r2SCAN+rVV10 gives BaTeSe6 (R-3) a computed band gap of 0.00 eV.
HSE06 gives monoclinic Y2WO6 a computed band gap of 4.93 eV.
r2SCAN+rVV10 predicts that Be(BF4)F (I212121) has a computed band gap of 8.66 eV.
HSE06 predicts that Au3NbTe4 (P-43m) has a computed band gap of 1.61 eV.
HSE06+D3 gives ScHBrF (Cmc21) a computed band gap of 4.39 eV.
HSE06 gives Na4Cd2As2O (I4/mmm) a computed band gap of 0.70 eV.
HSE06 predicts that ScSeI (Pmmn) has a computed band gap of 2.34 eV.
r2SCAN predicts that Sr2Ir3Pt (R-3m) has a computed band gap of 0.00 eV.
r2SCAN gives CsNaLi3Cl5 (Pm) a computed band gap of 5.85 eV.
HSE06 predicts that Hg2SnSe4 (Pc) has a computed band gap of 1.13 eV.
When Ba3SiO (Pnma) is measured, the band gap is 0.62 eV (orthorhombic inverse perovskite, ceramic, 300 K, diffuse reflectance). r2SCAN+rVV10 predicts that orthorhombic antiperovskite Ba3SiO has a computed band gap of 0.42 eV.
r2SCAN gives RaPd2As2 (P4/mmm) a computed band gap of 0.00 eV.
HSE06 gives NaAg(NO3)2 (R-3) a computed band gap of 3.81 eV.
HSE06 gives CaCN2 (P63/mmc) a computed band gap of 4.80 eV.
HSE06 predicts that Ba2MnCd3As4 (P21/m) has a computed band gap of 1.25 eV.
r2SCAN+rVV10 gives Sr2SnSe3 (Imm2) a computed band gap of 1.99 eV.
HSE06 predicts that Li2Ca3AgSb3 (Amm2) has a computed band gap of 1.24 eV.
As measured, Zn3In2O6 (lamellar, wurtzite-type ZnO slabs interspersed with InO3 lamella, R-3m) has a band gap of 2.6 eV. HSE06 predicts that Zn3In2O6 (R3m) has a computed band gap of 2.23 eV.
r2SCAN+rVV10 predicts that Nb2O3Br3 (C2) has a computed band gap of 0.92 eV.
HSE06 gives WMoTe4 (Pm) (spin polarization neglected) a computed band gap of 1.49 eV.
r2SCAN+rVV10 gives Si2ICl (P3m1) a computed band gap of 0.92 eV.
HSE06 predicts that Ba2CdWO6 (R-3) has a computed band gap of 4.70 eV.
HSE06 predicts that LiBaCl3 (Cmcm) has a computed band gap of 6.00 eV.
HSE06 predicts that CaTeO3 (Pnma) has a computed band gap of 4.76 eV.
GW (G0W0@r2SCAN) predicts that RbCaRhH6 (R3m) (start: r²SCAN) has a computed band gap of 5.39 eV.
HSE06 gives NaZn2InTe4 (I-42m) a computed band gap of 1.92 eV.
r2SCAN gives Nd2TiN2S2 (I4/mmm) (remark: 4f levels left out) a computed band gap of 0.66 eV.
r2SCAN+rVV10 predicts that PbICl (P4/nmm) has a computed band gap of 3.04 eV.
r2SCAN predicts that CdZn2O3 (Cmc21) has a computed band gap of 0.68 eV.
HSE06 predicts that CdWN2 (P63/mmc) has a computed band gap of 0.00 eV.
HSE06 predicts that Na4CuAgAs2 (Pmma) has a computed band gap of 1.15 eV.
r2SCAN predicts that LiMgNiPt (F-43m) has a computed band gap of 0.00 eV.